First-principles data

hexagonal ordered MoSb0.5P0.5 in P-6m2 | r2SCAN meta-GGA | elastic stiffness c13: 148.2 GPa | elastic stiffness c33: 376.1 GPa | elastic stiffness c44: 147.9 GPa | orientationally averaged unscreened plasma frequency: 4.947 eV | Drude plasma frequency for light polarized in the basal plane: 4.540 eV | c-axis unscreened plasma energy: 5.674 eV
trigonal ordered Ga0.5Al0.5N in P3m1, (0001) plane strained biaxially by -2.4% | DFT (PBEsol) | elastic stiffness c13: 113.3 GPa | elastic stiffness c33: 439.8 GPa | elastic stiffness c44: 90.03 GPa | E_strain: 18.87 meV/atom | mean in-plane stress (negative in compression): -11.63 GPa | Poisson's ratio (Hill): 0.286
NiAs-type PtSb in P63/mmc | DFT (PBEsol) | elastic stiffness c13: 100.5 GPa | elastic stiffness c33: 269.8 GPa | elastic stiffness c44: 28.42 GPa | Poisson's ratio (Hill): 0.386 | polycrystalline longitudinal elastic wave velocity vl: 3.852 km/s | speed of sound (shear waves, polycrystal): 1.660 km/s
tetragonal TiTaW2 in P4mm | DFT (PBEsol) | elastic stiffness c13: 162.2 GPa | elastic stiffness c33: 293.1 GPa | elastic stiffness c44: 73.62 GPa | orientationally averaged unscreened plasma frequency: 6.745 eV | Drude plasma frequency for light polarized in the basal plane: 7.123 eV | c-axis unscreened plasma energy: 5.915 eV
tetragonal ZrCO4 in I41/amd | DFT (PBEsol) | elastic stiffness c13: 161.9 GPa | elastic stiffness c33: 588.0 GPa | elastic stiffness c44: 126.5 GPa | Poisson's ratio (Hill): 0.280 | polycrystalline longitudinal elastic wave velocity vl: 8.613 km/s | speed of sound (shear waves, polycrystal): 4.762 km/s
ZrVB2 in P4/mmm | DFT (PBEsol) | elastic stiffness c13: 67.18 GPa | elastic stiffness c33: 449.7 GPa | elastic stiffness c44: 82.31 GPa | orientationally averaged unscreened plasma frequency: 5.834 eV | Drude plasma frequency for light polarized in the basal plane: 5.779 eV | c-axis unscreened plasma energy: 5.944 eV
rhombohedral germanium telluride, (0001) plane strained biaxially by +2% | DFT (PBEsol) | elastic stiffness c13: 23.51 GPa | elastic stiffness c33: 54.23 GPa | elastic stiffness c44: 19.10 GPa | E_strain: 6.339 meV/atom | mean in-plane stress (negative in compression): 1.895 GPa | Poisson's ratio (Hill): 0.260; vs experimental value: unstrained GeTe (R3m): Poisson's ratio 0.27 (resonant ultrasound spectroscopy at room temperature)
chalcopyrite Ga0.5Al0.5P | DFT (PBEsol) | elastic stiffness c13: 63.39 GPa | elastic stiffness c33: 131.0 GPa | elastic stiffness c44: 63.21 GPa | Poisson's ratio (Hill): 0.260 | empirical Vickers hardness estimate: 7.415 GPa | polycrystalline longitudinal elastic wave velocity vl: 6.830 km/s
Ga2AlN3 in I-4m2 | DFT (PBEsol) | elastic stiffness c13: 151.0 GPa | elastic stiffness c33: 271.9 GPa | elastic stiffness c44: 158.3 GPa | Poisson's ratio (Hill): 0.261 | empirical Vickers hardness estimate: 16.51 GPa | polycrystalline longitudinal elastic wave velocity vl: 8.060 km/s
tetragonal PtAgCu2 in I-4m2 | r2SCAN meta-GGA | elastic stiffness c13: 148.1 GPa | elastic stiffness c33: 207.9 GPa | elastic stiffness c44: 54.69 GPa | orientationally averaged unscreened plasma frequency: 6.775 eV | Drude plasma frequency for light polarized in the basal plane: 6.794 eV | c-axis unscreened plasma energy: 6.738 eV
trigonal InAuPdSn in P3m1 | DFT (PBEsol) | elastic stiffness c13: 85.88 GPa | elastic stiffness c33: 178.9 GPa | elastic stiffness c44: 45.81 GPa | orientationally averaged unscreened plasma frequency: 7.158 eV | Drude plasma frequency for light polarized in the basal plane: 7.821 eV | c-axis unscreened plasma energy: 5.601 eV
tetragonal MoTaW2 in P4/mmm | DFT (PBEsol) | elastic stiffness c13: 183.1 GPa | elastic stiffness c33: 489.8 GPa | elastic stiffness c44: 114.0 GPa | Poisson's ratio (Hill): 0.306 | polycrystalline longitudinal elastic wave velocity vl: 5.215 km/s | speed of sound (shear waves, polycrystal): 2.757 km/s